Relaxed structures from a DFT study of β-Ga2O3 (C2/m) with As on 4.17% of the Ga sites (1.6×10²¹ cm⁻³); periodic array of neutral dopants, site beside 6 O, at the undoped r2SCAN lattice

They can include metastable forms, forms that only their symmetry keeps from distorting, and reference structures, such as a clean host or a free molecule. Many lattices were held, and may come from another functional.

A doped cell (1 As, 23 Ga and 36 O atoms), relaxed in r2SCAN on the undoped crystal's lattice:
60
Lattice="4.7396 4.5596 5.6432 -4.7396 4.5596 -5.6432 -7.5168 4.5596 5.6385" pbc="T T T"
Ga -4.029 4.54 -3.972
O -3.574 4.573 -2.187
Ga -6.826 7.594 -1.641
O -5.834 6.077 -1.323
Ga -3.943 6.038 -0.932
O -8.181 7.606 -0.357
O -2.03 3.036 -0.342
O -2.005 6.045 -0.339
O -10.242 9.131 0.341
O -4.086 4.542 0.384
O -4.059 7.579 0.426
Ga -8.359 6.084 1.022
Ga -8.361 9.127 1.025
Ga -2.221 1.514 1.072
Ga -2.165 4.509 1.057
Ga -2.171 7.578 1.068
O -6.459 6.073 1.385
O -0.258 7.554 1.39
O -6.457 9.128 1.376
O -0.316 1.55 1.459
O -0.182 4.38 1.463
Ga -5.469 7.601 1.614
Ga -5.452 4.56 1.661
Ga 0.741 6.016 1.679
As 0.916 2.92 1.812
O -2.562 3.03 2.228
O -2.454 6.027 2.197
O -8.722 7.604 2.202
O -2.511 9.106 2.212
O -8.711 10.666 2.173
O -4.857 7.602 3.306
O -4.956 4.557 3.422
O -4.959 10.671 3.414
O 1.17 6.056 3.467
O 0.99 3.048 3.631
Ga -8.222 10.645 3.946
Ga -2.068 6.071 3.985
Ga -8.21 7.609 3.971
Ga -2.059 9.118 3.985
O -7.226 6.082 4.248
O -7.219 9.134 4.236
O -7.242 12.175 4.241
O -1.103 4.555 4.326
O -1.074 7.592 4.275
Ga -5.281 6.116 4.505
Ga -5.272 9.117 4.492
Ga 0.828 7.599 4.587
Ga -5.339 12.173 4.607
Ga 0.785 4.592 4.707
O 2.714 4.561 5.308
O -3.401 6.044 5.264
O -3.386 9.18 5.267
O -5.36 7.642 5.693
O 0.638 6.086 6.031
O -5.495 10.644 5.974
Ga -3.615 7.614 6.604
O -1.716 7.614 6.997
Ga -0.738 6.094 7.302
O -4.019 9.108 7.822
Ga -3.501 9.134 9.592

A doped cell (1 As, 23 Ga and 36 O atoms), relaxed in r2SCAN on the undoped crystal's lattice:
60
Lattice="4.7396 4.5596 5.6432 -4.7396 4.5596 -5.6432 -7.5168 4.5596 5.6385" pbc="T T T"
Ga -4.012 4.58 -3.966
O -3.569 4.578 -2.18
Ga -6.823 7.599 -1.639
O -5.839 6.079 -1.315
Ga -3.95 6.04 -0.928
O -8.182 7.599 -0.358
O -2.027 3.04 -0.34
O -2.014 6.06 -0.336
O -10.238 9.123 0.335
O -4.091 4.546 0.389
O -4.056 7.599 0.432
Ga -8.362 6.078 1.023
Ga -8.362 9.121 1.023
Ga -2.188 1.543 1.065
Ga -2.188 4.536 1.065
Ga -2.171 7.599 1.071
O -6.461 6.07 1.379
O -0.257 7.599 1.39
O -6.461 9.129 1.379
O -0.242 1.626 1.462
O -0.242 4.453 1.462
Ga -5.474 7.599 1.61
Ga -5.466 4.552 1.659
Ga 0.728 6.059 1.677
As 0.922 3.04 1.821
O -2.557 3.04 2.229
O -2.475 6.057 2.206
O -8.724 7.599 2.201
O -2.475 9.141 2.206
O -8.741 10.659 2.175
O -4.853 7.599 3.298
O -4.957 4.542 3.417
O -4.957 10.657 3.417
O 1.17 6.061 3.463
O 0.97 3.04 3.644
Ga -8.233 10.635 3.946
Ga -2.063 6.076 3.987
Ga -8.209 7.599 3.97
Ga -2.063 9.122 3.987
O -7.223 6.072 4.236
O -7.223 9.126 4.236
O -7.242 12.159 4.239
O -1.1 4.56 4.329
O -1.072 7.599 4.278
Ga -5.277 6.1 4.492
Ga -5.277 9.099 4.492
Ga 0.831 7.599 4.588
Ga -5.339 12.159 4.606
Ga 0.79 4.599 4.715
O 2.726 4.579 5.307
O -3.395 6.032 5.265
O -3.395 9.166 5.265
O -5.363 7.599 5.68
O 0.648 6.093 6.032
O -5.499 10.636 5.978
Ga -3.622 7.599 6.6
O -1.721 7.599 6.997
Ga -0.726 6.087 7.302
O -4.002 9.099 7.818
Ga -3.493 9.123 9.589

A doped cell (1 As, 23 Ga and 36 O atoms), relaxed in r2SCAN on the undoped crystal's lattice:
60
Lattice="4.7396 4.5596 5.6432 -4.7396 4.5596 -5.6432 -7.5168 4.5596 5.6385" pbc="T T T"
Ga -4.05 4.553 -3.977
O -3.562 4.553 -2.21
Ga -6.83 7.598 -1.674
O -5.808 6.09 -1.411
Ga -3.918 6.088 -1.069
O -2.037 3.039 -0.362
O -2.046 6.082 -0.354
O -8.16 7.597 -0.365
O -4.091 4.561 0.333
O -4.095 7.599 0.334
O -10.234 9.108 0.372
Ga -2.217 1.521 1.034
Ga -2.218 4.557 1.035
Ga -8.313 6.107 1.002
Ga -2.224 7.598 1.046
Ga -8.314 9.089 1.003
O -0.325 1.503 1.382
O -0.326 4.576 1.381
O -6.404 6.082 1.375
O -0.325 7.599 1.399
O -6.404 9.117 1.374
Ga 0.649 3.04 1.646
Ga -5.369 4.591 1.679
Ga 0.69 6.086 1.666
Ga -5.406 7.599 1.672
O -2.59 3.039 2.198
O -2.596 6.075 2.188
O -8.672 7.597 2.19
O -2.595 9.122 2.188
O -8.664 10.632 2.235
O 1.2 3.04 3.404
O 1.177 6.086 3.433
O -4.909 7.599 3.44
O -4.984 4.557 3.454
O -4.981 10.641 3.453
Ga -2.09 6.056 3.951
Ga -8.217 7.598 3.969
Ga -2.089 9.141 3.951
Ga -8.204 10.628 4.026
O -1.068 4.547 4.231
O -7.217 6.083 4.254
O -1.13 7.598 4.293
O -7.217 9.113 4.252
O -7.231 12.157 4.292
Ga 0.822 4.551 4.574
Ga -5.305 6.083 4.605
Ga 0.801 7.599 4.59
Ga -5.307 9.116 4.604
Ga -5.317 12.158 4.598
O -3.43 5.871 5.2
O -3.429 9.324 5.201
O 2.694 4.556 5.289
O -5.607 7.6 5.932
O 0.649 6.078 5.975
O -5.495 10.647 6.015
As -3.523 7.599 6.757
O -1.596 7.599 7.124
Ga -0.629 6.047 7.322
O -3.921 9.122 7.878
Ga -3.462 9.127 9.671
